| Compound | Space group | observed | Theory | ΔHf [eV/atom] |
|---|---|---|---|---|
| SrIn2P2 | No. 194 | - | r2SCAN+rVV10 | -0.78 |
| HfPt5Zn | No. 123 | - | DFT-r2SCAN | -0.77 |
| Ta3W12MoN24 | No. 162 | - | DFT-PBEsol | -0.74 |
| KSr2Ti3ON5 | No. 129 | - | DFT-r2SCAN | -1.78 |
| Tl2CS3 | No. 63 | Tl2CS3 (phase not stated): formation enthalpy -87.9 kJ/mol (298 K) | r2SCAN+rVV10 | -0.07 |
| AuHf15O32 | P1 | - | DFT-r2SCAN | -3.53 |
| KRu4Ga2As2 | No. 139 | - | r2SCAN+rVV10 | -0.26 |
| Lu5Ge3 | No. 62 | Lu5Ge3 (P63/mcm): formation enthalpy -745 kJ/mol (give or take 0.023, at 298 K) | DFT-r2SCAN | -0.82 |
| MgCoIr | Cmcm | - | DFT-r2SCAN | -0.22 |
| CaAl2Te4 | No. 166 | - | r2SCAN+rVV10 | -0.86 |
| AgCuAl2O4 | No. 166 | - | r2SCAN+rVV10 | -2.27 |
| Pb2NiF6 | I4/mmm | - | r2SCAN+U | -2.49 |
| Mg3In2AlP3Se2S | No. 31 | - | r2SCAN+rVV10 | -0.94 |
| Na2MgCl4 | No. 74 | - | r2SCAN+rVV10 | -2.15 |
| AlTi6O3 | No. 164 | - | DFT-r2SCAN | -1.78 |
| W35C37 | No. 187 | - | DFT-r2SCAN | -0.11 |
| Sr7Ag7CuHg(AsO4)8 | No. 1 | - | r2SCANh | -1.70 |
| Ti3SnNb2O13 | No. 10 | - | r2SCAN+U | -2.92 |
| Sm3Cu3Sb4 | No. 220 | - | r2SCAN+rVV10 | -0.90 |
| Mg6PtHf5I36 | No. 150 | - | HSEsol | -1.02 |
| Bi8Ge6O23 | P1 | - | r2SCAN+rVV10 | -1.60 |
| Pt15MoS16 | No. 12 | - | DFT-r2SCAN | -0.45 |
| Tl2Se | P63/mmc | Tl2Se (tetragonal, P4/n): formation enthalpy -93.3 kJ/mol (298 K) | r2SCAN+rVV10 | -0.41 |
| NaY4GaS4 | No. 87 | - | DFT-PBEsol | -1.62 |